DFT results

SnHgSe2 in Cm, sheet, 2 layers by HSE06@PBE => conduction band minimum below the vacuum level 4.39 eV
MgMnGe, (001) film, about 13 Å thick, with Al for the outermost Mg by DFT-PBE => maximum local spin moment 2.155 μ_B
Al2 As1 P1 in #115, point defect Va_As^{0}, 32-atom simulation cell, with respect to the elemental phases by vdW-DF-cx (remark: doubtful: it includes the strain energy of another functional's geometry) => ΔEf 3.78 eV
(110) 3C-aluminium nitride surface, slab thickness = 4.7 Å by WC => conduction band minimum below the vacuum level 3.59 eV [expt.: AlN (P63mc): electron affinity = 1.9 eV]
(110) Cu1 Ru1 Ti1 W1 surface in #99, slab thickness = 8.8 Å by DFT-PBEsol => surface energy γ 2.22 J/m²
Ca1 Cu1 P1 in #194 by DFT-r2SCAN => lattice parameter a 4.014 Å, unit-cell edge length c 7.902 Å [expt.: a = 4.055 Å (X-ray diffraction)]
Hg1 Se2 Zn1 in #156 by DFT-PBEsol => atomic volume 25.6 Å^3/atom
(110) Al7 Co1 surface in #10, slab thickness = 7.2 Å by DFT-PBEsol => surface energy γ 1.02 J/m²
(110) alpha-thorium disilicide surface, slab thickness = 5.8 Å by DFT-r2SCAN => average distance from each atom to its closest neighbor 2.603 Å, slab thickness between the outermost nuclei 4.359 Å, shortest interatomic distance d_min 2.337 Å
Hf3 S3 Se2 Te1 in #157 by PBE+D3(BJ) (remark: doubtful: the gap is so narrow that the bands may be inverted) => average electron effective mass 0.48 m_0
omega-tungsten diboride, point defect Va_B^{0} (site 1 of 3), calculated in a cell of 48 atoms by DFT-PBE => DOS near EF (about ±0.4 eV) 0.307 states/eV per atom
Bi2 Se1 Te2 in #160, atomically thin sheet, layer count 1 by rev-vdW-DF2 => formation energy from the elements -0.19 eV per atom